Computed values

At the r2SCAN level, zirconium tin oxide (ZrSnO4) (space group P2/c, No. 13) shows a formation energy of -2.77 eV per atom.
According to r2SCAN, vanadium gallium carbide (V5Ga2C3) (space group R-3m, No. 166) has a formation energy of -0.60 eV per atom.
At the r2SCAN level, titanium chromium carbide (Ti4CrC4) (space group I4/m, No. 87) shows a formation energy of -0.79 eV per atom.
According to r2SCAN, La4SiO2 (space group Cmcm, No. 63) has a formation energy of -1.95 eV per atom.
At the r2SCAN level, chalcopyrite MgSiAs2 (space group I-42d, No. 122) shows a formation energy of -0.42 eV per atom.
At the r²SCAN+rVV10 level, Al2SeS2 (space group Cc, No. 9) shows a formation energy of -1.16 eV per atom.
At the r2SCAN level, LiFe3Ni12 intermetallic (space group Im-3m, No. 229) shows a formation energy of -0.10 eV per atom.
According to r²SCAN+rVV10, mercury bismuth arsenide (HgBiAs) (space group C2/m, No. 12) has a formation energy of 0.02 eV per atom.
According to r²SCAN+U, manganese tungsten oxide (Mn3WO6) (space group R-3, No. 148) has a formation energy of -2.13 eV per atom.
According to r2SCAN, NaCl-type CaSe has a formation energy of -2.32 eV per atom. Measurements on it find a formation enthalpy of -368.2 kJ/mol (B1, 298.15 K).
According to r2SCAN, barium beryllium phosphide (BaBe2P2) (space group I4/mmm, No. 139) has a formation energy of -0.86 eV per atom.
At the r2SCAN level, LiLa2SbO6 (space group P21/c) shows a formation energy of -2.87 eV per atom.
According to r²SCAN+rVV10, MgSeO3 (space group Pnma, No. 62) has a formation energy of -1.81 eV per atom. Measurements on MgSeO3 (phase not stated) find a formation enthalpy of -900.34 kJ/mol (298.15 K, solution calorimetry).
According to r2SCAN, wurtz-stannite Cu2CdSiSe4 has a formation energy of -0.48 eV per atom.
At the r2SCAN level, La12Co6Pb intermetallic (space group Im-3, No. 204) shows a formation energy of -0.11 eV per atom.
According to r2SCAN, lithium lead fluoride (LiPbF5) (space group C2/c, No. 15) has a formation energy of -2.40 eV per atom.
At the r2SCAN level, CaRhIn2 intermetallic (space group Pnma, No. 62) shows a formation energy of -0.63 eV per atom.
According to r²SCAN+rVV10, lanthanum zinc antimonide (La2ZnSb4) (space group P-4m2, No. 115) has a formation energy of -0.95 eV per atom.
At the r2SCAN level, Sr3Ni4In4 (space group I-43m) shows a formation energy of -0.33 eV per atom.
According to HSE06, copper vanadium oxide (CuV5O12) (space group C2, No. 5) has a formation energy of -2.28 eV per atom.
According to r2SCAN, titanium zinc nitride (Ti3ZnN) (space group Pm-3m, No. 221) has a formation energy of -0.98 eV per atom.
At the r2SCAN level, Zr5Sn3 (space group P63/mcm) shows a formation energy of -0.63 eV per atom. As measured, Zr5Sn3 (P63/mcm) has a formation enthalpy of -570 kJ/mol.
According to r²SCAN+U, barium chromium oxide (BaCr2O4) (space group Pmmn, No. 59) has a formation energy of -2.61 eV per atom.
According to r2SCAN, rhodium germanide (Rh3Ge) (space group I4/mcm, No. 140) has a formation energy of -0.31 eV per atom.
At the r2SCAN level, zirconium nitride (Zr2N) (space group P4_2/mnm, No. 136) shows a formation energy of -1.38 eV per atom.
According to r2SCAN, scandium nickel boride (Sc2Ni6B) (space group Fm-3m, No. 225) has a formation energy of -0.49 eV per atom.
At the HSE06 level, silver vanadium oxide (AgV2O6) (space group P-1, No. 2) shows a formation energy of -1.84 eV per atom.
At the r²SCAN+rVV10 level, Sc2PtSn (space group Fm-3m) shows a formation energy of -0.89 eV per atom.
According to r2SCAN, Zr4Co2In4Ga (space group P2/m) has a formation energy of -0.41 eV per atom.
At the r2SCAN level, wurtzite InP shows a formation energy of -0.37 eV per atom. When InP (F-43m) is measured, the formation enthalpy is -88.7 kJ/mol (298 K).
According to PBE0, Cd3Al2Si3O12 (space group Ia-3d) has a formation energy of -2.47 eV per atom.
At the r2SCAN level, Mg4Rh3Au intermetallic (space group R-3m, No. 166) shows a formation energy of -0.55 eV per atom.